Simulation summary

Task: estimate the HSE result for RhTaO4 (I41md).
Answer: calculated direct band gap 2.76 eV

Q: What does HSE give for Li6BeV3O3H6F23 (R3)?
A: The calculated direct band gap is 5.62 eV, the crystallographic density Dx is 1.28 g/cm³ and the signed distance to the hull of all other phases (positive above) is 37 meV atom⁻¹.

Q: What does r2SCANh give for BiNbReO6 (R3)?
A: The calculated direct band gap is 1.73 eV, the crystallographic density Dx is 7.79 g/cm³ and the signed distance to the hull of all other phases (positive above) is 161 meV atom⁻¹.

Q: What does r²SCAN give for LaScHfO5 (P212121)?
A: The calculated direct band gap is 4.58 eV.

Q: What does HSE give for RbK2LiGe2Si2 (Pnma)?
A: The calculated direct band gap is 1.88 eV and the calculated Eg (with SOC) is 1.86 eV.

Task: estimate the HSE result for NaOsO3 (R-3).
Answer: calculated direct band gap 2.45 eV
In the lab, NaOsO3 (Pnma) shows a band gap of 0.1 eV (extrapolated to 0 K, by optical conductivity).

Q: What does r²SCAN give for GeNbO4 (P1)?
A: The calculated direct band gap is 1.07 eV.

Task: estimate the HSE result for Cs8CrO5(N3)3F (P1).
Answer: calculated direct band gap 1.69 eV and calculated Eg (with SOC) 1.67 eV